trigonal TiSnS3Se (P3m1)
functional: DFT-LDA
G_Hill: 27.42 GPa
E_VRH: 67.76 GPa
elastic stiffness coefficient c11: 146.0 GPa
elastic stiffness coefficient c12: 35.68 GPa
elastic stiffness coefficient c13: 17.12 GPa
elastic stiffness coefficient c33: 37.79 GPa

rhombohedral Zn2Sc3AlO8 (R-3m)
functional: DFT (PBEsol)
theoretical density: 4.465 g/cm³
⟨dNN⟩: 1.983 Å
lattice parameter a: 6.092 Å
lattice parameter c: 14.60 Å
average Sc-site bond length (6 nearest neighbors): 2.085 Å

rock-salt AgBr, -1% biaxial strain parallel to (111)
functional: DFT (r2SCAN)
lowest zone-center optical phonon frequency (negative if imaginary): 82.63 cm^-1

trigonal Ga4Se3S (P3m1)
functional: DFT-LDA
computed Eg: 0.77 eV

rutile (TiO2), +1% biaxial strain parallel to (001)
functional: DFT (r2SCAN)
strain energy: 2.432 meV/atom
half-trace of the in-plane stress tensor (compression negative): 3.682 GPa

hexagonal GaP, [11-20] axis strained uniaxially by -0.5%
functional: SevenNet-0+D3(BJ) (machine-learned potential)
remark: without LO-TO splitting
highest-frequency Γ mode without LO–TO splitting: 329 cm^-1
experiment: unstrained GaP (zinc blende, F-43m): highest zone-centre phonon 367 cm⁻¹ (Raman spectroscopy)

orthorhombic Ni3Pd (Pmmn)
functional: SCAN
remark: doubtful: it includes the strain energy of another functional's geometry
relative energy E_rel (reference: Fm-3m structure): -95.01 meV/atom

monoclinic PdNi3Si4 (Pm), [001] axis strained uniaxially by +1.2%
functional: SevenNet-l3i5 (machine-learned potential)
V/N: 12.9 A^3/atom

tetragonal NbNO5 (P4/nmm)
functional: MACE-MPA-0 (machine-learned potential)
remark: without LO-TO splitting
highest-frequency Γ mode without LO–TO splitting: 977 cm^-1

tetragonal HfZrSe4 (I-4m2), [001] axis strained uniaxially by +3%
functional: DFT (PBEsol)
V/N: 26.0 A^3/atom

BiSbSe3, two-dimensional (2D) nanosheet
functional: PBE+D3
conduction-band effective mass: 0.12 m₀

tetragonal Ga2AlAs3 (I-4m2)
functional: DFT-LDA
V/N: 22.5 A^3/atom